Computed values

Crystal; Symmetry; System; Functional; Remark; Result; experiment
TaRu3Zn2; P4/mmm, tetragonal; -; HSE06; -; "N(E) within ~0.4 eV of EF 0.487 states/eV per atom; frequency of the highest optical mode at Γ in the computed cell 248.7 cm-1"; -
V3PtN; Pm-3m, cubic; -; PBEsol; -; "lattice constant a 3.888 angstrom; theoretical density 10.23 g/cm3; ⟨dNN⟩ 2.105 angstrom"; -
hexagonal MoTe2; -; -; r2SCAN+rVV10; -; "lowest optical phonon frequency at Γ (imaginary shown as negative) 23.73 cm-1; κl,avg (300 K) 18.77 W/mK; lattice thermal conductivity perpendicular to the c axis at 300 K 26.90 W/mK; average lattice thermal conductivity of the isotopically pure crystal at 300 K 20.10 W/mK"; thermal conductivity = 2.5 W/(m K) (single crystal, along c, 300 K, TDTR), thermal conductivity = 19 W/(m K) (single crystal, in the basal plane, 300 K, beam-offset TDTR)
NaLiSO4; I-4, tetragonal; on the lattice of NaLiSeO4; HSE06; -; lowest optical phonon frequency at Γ (imaginary shown as negative) 117.4 cm-1; -
NbMoSi; P-62m, hexagonal; -; PBEsol; -; "elastic constant C33 341.9 GPa; elastic constant C44 143.9 GPa; νH 0.278; longitudinal wave velocity of the polycrystalline aggregate 7.045 km/s; transverse wave speed cT in a polycrystalline solid 3.905 km/s; Debye characteristic temperature from elastic data 523.8 K"; -
HfTiO4; Pmn21; -; PBEsol; -; "GH 83.65 GPa; Young's modulus (Voigt–Reuss–Hill average) 222.4 GPa; νH 0.330; longitudinal wave velocity of the polycrystalline aggregate 6.165 km/s; transverse wave speed cT in a polycrystalline solid 3.108 km/s"; -
Zr2Pd4ZnAl; P-3m1; -; PBEsol; -; "N(E) within ~0.2 eV of EF 0.646 states/eV per atom; GH 50.93 GPa; Young's modulus (Voigt–Reuss–Hill average) 138.1 GPa; elastic constant C11 235.3 GPa; elastic constant C12 133.9 GPa; elastic constant C13 109.9 GPa"; -
Ba2YO4; I4/mmm, tetragonal; -; r2SCAN+SOC; -; average volume per atom 18.4 Å³/atom; -
HfZrTa2Ge2; I4mm, tetragonal; -1% uniaxial strain along [110]; r²SCAN; -; lowest optical phonon frequency at Γ (imaginary shown as negative) 101.2 cm-1; -
InAl3P3As; P3m1, trigonal; on the lattice of InAl3P3Sb; PBEsol; -; lowest optical phonon frequency at Γ (imaginary shown as negative) 57.46 cm-1; -
ordered Nb0.25Ta0.75; P4_2/mmc, tetragonal; -; HSE06; -; enthalpy of formation 0.00 eV atom⁻¹; -
InAl3N3P; Amm2, orthorhombic; on the lattice of GaAl3N3P; HISS; -; computed VBM–CBM gap 0.00 eV; -
Ti2WAl5; Pmmm, orthorhombic; -; r²SCAN; -; computed VBM–CBM gap 0.00 eV; -
RbGeH3; R3m, rhombohedral; on the lattice of CsGeH3; DD-r2SCANH; -; computed VBM–CBM gap 3.31 eV; -
InB3P4; Cm; -; HSE06; doubtful; computed minimum direct band gap 0.903 eV; -
YZnAsS; R-3m, rhombohedral; -; PET-OMAD-S+D3(BJ) (machine-learned potential); without LO-TO splitting; highest phonon wavenumber at q = 0 (without LO–TO splitting) 326 cm-1; -
spinel Ni2GeO4; -; at 4 GPa; r²SCAN; -; net magnetization 0.57 μB/atom; -
Tl2Ga2Se3Te; R3m, rhombohedral; -; rVV10; without LO-TO splitting; highest phonon wavenumber at q = 0 (without LO–TO splitting) 259 cm-1; -
cinnabar-type CdTe; -; -1.2% biaxial strain in the (10-10) plane; r²SCAN; -; average volume per atom 31.1 Å³/atom; unstrained CdTe (F-43m): volume = 34.01 Å³/atom (diffraction)
HgMg4S5; I-4m2; -; PBEsol; -; Debye characteristic temperature from elastic data 270.7 K; -
Li3CoO4; Cmmm, orthorhombic; -; r²SCAN; not the ground state; net magnetization 0.25 μB/atom; -
NbGe2; I4/mmm, tetragonal; -; optB88-vdW; -; enthalpy of formation -0.12 eV atom⁻¹; NbGe2 (P6222): formation enthalpy = -20.8 kcal/mol, or -0.301 eV/atom (298 K)
chalcopyrite CuInS2; I-42d, tetragonal; +3% biaxial strain in the (001) plane, other dimensions held; PBEsol; -; "energy difference ΔE with respect to the unstrained lattice 17.44 meV atom⁻¹; mean biaxial stress (tension positive) 4.206 GPa"; -
B11 TiAg; P4/nmm; +0.8% uniaxial strain along [110]; MACE-MPA-0 (machine-learned potential); -; average volume per atom 17.6 Å³/atom; unstrained TiAg (P4/mmm): volume = 17.17 Å³/atom (diffraction)